{"formula": "stannite-type Cu2HgSiTe4", "xc": "LDA", "V/N [Å^3/atom]": 27}
{"formula": "PtTe", "sg": "R-3m", "case": "under biaxial strain of -0.8% in the (0001) plane", "measured": "unstrained PtTe (R-3m): volume 22.65 Å³/atom (diffraction)", "xc": "HSE06+D3(BJ)", "V/N [Å^3/atom]": 21}
{"formula": "half-Heusler TiPtGe", "sg": "F-43m", "case": "+1% uniaxial strain along [111]", "xc": "rMS-RPBEl", "V/N [Å^3/atom]": 18}
{"formula": "theta-TaN", "sg": "P-6m2", "case": "under biaxial strain of +0.75% in the (10-10) plane", "measured": "unstrained TaN (P-6m2): volume 10.78 Å³/atom (diffraction)", "xc": "PBEsol", "V/N [Å^3/atom]": 11}
{"formula": "BiSbO3", "sg": "Pna2_1", "xc": "PBEsol", "V/N [Å^3/atom]": 17}
{"formula": "ordered HfS1.5Te0.5", "sg": "P3m1", "xc": "rVV10", "V/N [Å^3/atom]": 25}
{"formula": "double perovskite Ca3WO6", "case": "under biaxial strain of +1.2% in the (100) plane", "measured": "unstrained Ca3WO6 (P21/c): volume 12.91 Å³/atom (diffraction)", "xc": "r²SCAN+D3(BJ)-ATM", "V/N [Å^3/atom]": 13}
{"formula": "LiAg2NbSeS3", "sg": "Cm", "xc": "PBE0", "V/N [Å^3/atom]": 29}
{"formula": "Sc3YAlN5", "sg": "I4mm", "xc": "LDA", "V/N [Å^3/atom]": 11}
{"formula": "Hf6CO2", "sg": "P-31m", "xc": "PBEsol", "V/N [Å^3/atom]": 15}
{"formula": "TiSiO4", "sg": "C2221", "xc": "rigid-ion Morse (force field)", "V/N [Å^3/atom]": 20}
{"formula": "NaAuBaTe2", "sg": "P2/c", "xc": "PET-OMat-S (machine-learned potential)", "V/N [Å^3/atom]": 37}
{"formula": "TaRhRuCu", "sg": "F-43m", "xc": "AM05", "V/N [Å^3/atom]": 14}
{"formula": "Hg6SeTe5", "sg": "P3m1", "xc": "PBEsol", "V/N [Å^3/atom]": 34}
{"formula": "ordered Mg0.5Zn0.5Se", "sg": "P3m1", "case": "at 4.5 GPa", "xc": "PET-MAD-S 1.6 (machine-learned potential)", "V/N [Å^3/atom]": 23}
{"formula": "tetragonal SiS2", "sg": "I-42d", "case": "+0.5% uniaxial deformation along [100]", "measured": "unstrained SiS2 (I-42d): volume 21.34 Å³/atom (diffraction)", "xc": "r2SCAN", "V/N [Å^3/atom]": 22}